First-principles data

| Formula | Symmetry | Case | Method | Remark | Result | expt. |
|---|---|---|---|---|---|---|
| B2 Ba2 Ca1 O6 | C2/m | -3% (001) biaxial strain, out-of-plane dimension fixed | AM05 | - | calculated band gap 4.17 eV | - |
| Lu1 Te1 | P6₃/mmc | - | SCAN | - | density of states within about 0.2 eV of the Fermi level 0.788 states/eV per atom; mean Fermi velocity 4.033 10⁵ m/s | - |
| Cu1 In1 S1 Se1 | I2₁2₁2₁ | ε_biax = -1.5% in the (001) plane | DFT (LDA) | - | lattice constant a 5.476 Å; lattice constant b 5.491 Å; lattice constant c 11.46 Å; density 5.579 g/cm³; mean distance to the nearest neighbour 2.334 Å; shortest distance from Se to its first shell of neighbours 2.386 Å | - |
| LaPdGa6 | P4/mmm | -1.2% biaxial strain in the (110) plane | DFT (r2SCAN) | - | density of states within about 0.2 eV of the Fermi level 0.285 states/eV per atom | - |
| ordered Hf₀.₅Ti₀.₅Si | P2₁/m | -1% strain applied along the [010] axis | PET-OMat-S (machine-learned potential) | - | volume 16.1 Å³/atom | - |
| Li2 O3 Te1 | C2/c | - | r2SCAN+D3(BJ) | - | calculated smallest direct gap 3.937 eV | - |
| Ge1 Nb1 Si1 Ta1 | Pmm2 | external pressure of 1.5 GPa | DFT (r2SCAN) | - | density of states within about 0.2 eV of the Fermi level 0.336 states/eV per atom | - |
| sinoite (Si₂N₂O) | - | +1% strain applied along the [100] axis | DFT-PBE | - | hole mass (harmonic mean over directions) 2.198 m_e; energy relative to the unstrained cell 0.970 meV/atom; uniaxial stress, positive in tension 2.752 GPa | - |
| Co1 Mn1 O6 Ti2 | R3 | - | PET-OMat-S (machine-learned potential) | not the ground state | lowest optical phonon at the zone centre (negative if imaginary) 152.0 cm⁻¹ | - |
| BaZrIn6 | P4/mmm | - | DFT-PBEsol | - | formation energy -0.26 eV/atom | - |
| ordered Ge₀.₅Si₂.₅N₄ | I-4 | ε_biax = +1.6% in the (001) plane | DFT-PBE | - | mean in-plane stress, positive in tension 5.540 GPa | - |
| Cs1 Na1 Te1 | P4/nmm | - | DFT-PBE | doubtful | hole mass (harmonic mean over directions) 1.228 m_e | - |
| forsterite (Mg₂SiO₄) | Pnma | - | DFT (r2SCAN) | - | volume 10.3 Å³/atom | volume 10.37 Å³/atom (295 K, diffraction) |
| B2 Co1 Ni1 | I-4m2 | - | DFT-PBE | - | density of states within about 0.2 eV of the Fermi level 0.324 states/eV per atom | - |
| Al1 B1 Ti3 | Pm-3m | -1.2% strain applied along the [110] axis | MS2 | - | calculated band gap 0.00 eV | - |
| CuAlC2O6 | R-3 | - | DFT (r2SCAN) | - | lowest optical phonon at the zone centre (negative if imaginary) 98.76 cm⁻¹ | - |